{"compound": "HP-Bi2O3", "space_group": "P31c", "system": "+1.6% biaxial strain in the (0001) plane", "method": "r2SCAN0+SOC", "atomic volume [Å^3/atom]": 16, "expt.": "unstrained Bi2O3 (P-421c): volume = 16.88 Å³/atom (diffraction)"}
{"compound": "C4F12P2", "space_group": "P-1", "system": "at 1 GPa", "method": "r2SCAN+D4", "computed minimum direct band gap [eV]": 4.327}
{"compound": "ordered Ge0.25Si0.75", "space_group": "P-4m2", "system": "at 2 GPa", "method": "r2SCAN", "atomic volume [Å^3/atom]": 20}
{"compound": "La2Ir2Au", "space_group": "Immm", "method": "PBEsol", "electronic density of states near the Fermi level (within about 0.2 eV) [states/eV per atom]": 0.700, "intraband plasma frequency ω_p (isotropic average) [eV]": 3.845, "bulk resistivity × MFP, directional mean [10⁻¹⁶ Ω m²]": 15.93}